First-principles data

ordered Sn₀.₁Ge₀.₉ [I-4m2] by MACE-MPA-0 (machine-learned potential) (remark: without LO-TO splitting) -> highest zone-center phonon frequency 265 cm-1
zincblende cadmium telluride [F-43m] by CHGNet 0.3.0 (machine-learned potential) -> shear modulus (Hill average) 2.33 GPa, Young's modulus (Hill average) 6.81 GPa, elastic constant C11 29.30 GPa, elastic constant C12 26.09 GPa, elastic constant C44 3.00 GPa, Poisson's ratio (Hill average) 0.458; vs experiment: shear modulus 14.2 GPa, Young's modulus 37 GPa (zincblende), C11 53.51 GPa (zincblende, 298 K), C12 36.8 GPa (298 K), C44 19.9 GPa (cubic, single crystal), Poisson's ratio 0.41 (zincblende)
C10H14MgN4O8 [P-1] by HSE06+D3 -> volume 9.2 Å³/atom; vs experiment: volume 9.69 Å³/atom (293 K, diffraction)
AgS [C2/c] by r²SCAN -> density 5.834 g/cm³, lattice constant a 6.080 Å, lattice constant b 4.296 Å, lattice constant c 6.331 Å, β of the conventional cell 105.6 °
C₄H₁₀N₄S₂ [P2₁/c] by HSE06+D3 -> density 1.493 g/cm³, mean distance to the nearest neighbour 1.160 Å, lattice constant a 5.891 Å, lattice constant b 4.968 Å, lattice constant c 13.86 Å, β of the conventional cell 102.2 °
BaPdBi₂ [Cmcm] by optPBE-vdW (remark: doubtful: it includes the strain energy of another functional's geometry) -> formation energy -0.66 eV/atom
TiS2 [P42/mnm] by MS2 -> density of states within about 0.2 eV of the Fermi level 0.062 states/eV per atom
Rb2TaNbO6 [Imm2] by AM05 (remark: doubtful: it includes the strain energy of another functional's geometry) -> formation energy -2.58 eV/atom